La2O2Se in P-3m1, +2.25% uniaxial strain along [0001] by DFT-PBEsol → mean transverse strain -0.624 %
alpha-Ti in P63/mmc by PET-OMAD-S (machine-learned potential) → elastic constant C44 41.94 GPa, Poisson's ratio (Hill average) 0.308, longitudinal speed of sound in a polycrystal 6.020 km/s, transverse speed of sound in a polycrystal 3.168 km/s, elastic Debye temperature 412.5 K; vs measured: C44 46.5 GPa (experimental value quoted from Landolt-Börnstein), Poisson's ratio 0.34 (>99% pure), longitudinal speed of sound 5.99 km/s (298 K), transverse speed of sound 3125 m/s (298 K), Debye temperature 415 K (α, A3)